Q: What does r2SCAN give for VLuGe in I4/mmm?
A: The modulus of rigidity (G) is 65 GPa and the Young's modulus of elasticity is 159 GPa.

Q: What does diffusion Monte Carlo on cohesion (with LDA's fixed nodes) give for Be₄ScC₂N in R3m?
A: The E_coh (DMC) is 5.38 eV/atom.

Task: estimate the r2SCAN+U result for CoAgCaF₆ in Pc.
Answer: atomic volume 12.9 Å^3/atom

Q: What does r2SCAN+U give for VCa₂O₃(101̄2) in P3̄m1?
A: The surface energy is 0.92 J/m2.

Task: estimate the r2SCAN+rVV10 result for InZn₂AgSe₄ in P3̄m1.
Answer: atomic volume 22.5 Å^3/atom

Q: What does r2SCAN give for Fe₅MnB₃ in C222?
A: The density is 7.28 g cm⁻³, the formation energy with respect to competing phases is 35 meV per atom, the atomization energy per atom is 5.25 eV/atom and the density of states at the Fermi energy is 0.50 per eV per atom.

Task: estimate the r2SCAN+U result for CuCaO₂ in C2.
Answer: maximum local magnetic moment 0.59 Bohr magnetons and spontaneous magnetization 0.00 T
In the lab, CuCaO2 (P4/mmm) shows an ordered moment of 0.51 μB (for Cu).

Task: estimate the r2SCAN result for Mn₂SrAs₂ in P3̄m1.
Answer: maximum local magnetic moment 4.07 Bohr magnetons, spontaneous magnetization 0.00 T and energy advantage of parallel spin alignment over the best alternative arrangement -305 meV per magnetic atom
Experiment gives it an ordered moment of 3.6 μB (trigonal CaAl2Si2-type, for Mn, neutron diffraction).